Simulation summary

| formula | symmetry | case | experimental value | theory | result |
|---|---|---|---|---|---|
| Cd$_3$Mg$_2$SeTe$_4$ | R3m | - | - | DFT-HSE06 | lowest zone-center optical phonon frequency (negative if imaginary) 23.16 cm-1 |
| NaGaAs | C2/m | -1% biaxial strain in the (001) plane | - | DFT-r2SCAN | calculated minimum direct energy gap 0.832 eV |
| MoRu$_3$ | Pmm2 | - | - | DFT-PBEsol | calculated energy gap 0.00 eV |
| CoGaMn$_2$ | F$\bar{4}$3m | (111) biaxial strain, ε = +0.8% | CoGaMn2 (F-43m): net moment = 0.512 μB/atom (at 2 K, by magnetometry, on a single crystal) | LAK | net spin moment 2.00 Bohr magnetons per atom |